Simulation summary

With DFT-PBE, we obtain for As2 Ga3 P1 (space group Cm, no. 8) (+1% uniaxial strain along [010]) (remark: without LO-TO splitting) a highest zone-center phonon of 336 cm⁻¹. Calculations on Mo1 Se1 Te1 (space group P-6m2, no. 187) (-2.4% biaxial strain in the (0001) plane) with rev-vdW-DF2 yield a lattice constant a of 3.334 Å, a lattice constant c of 13.71 Å, a density of 7.616 g/cm³, a mean distance to the nearest neighbour of 2.624 Å, a shortest distance from Se to its first shell of neighbours of 2.547 Å and a longest distance from Se to its first shell of neighbours of 2.547 Å. With GW (G0W0@PBE), we obtain for frankdicksonite (barium fluoride) a theoretical smallest direct gap of 9.764 eV. Measurements on it find a smallest direct gap of 11.0 eV (far-UV reflectance). With DFT-PBEsol, we obtain for ordered Ge0.5Si0.5O2 (space group C222_1, no. 20) an electron effective mass of 0.54 electron masses.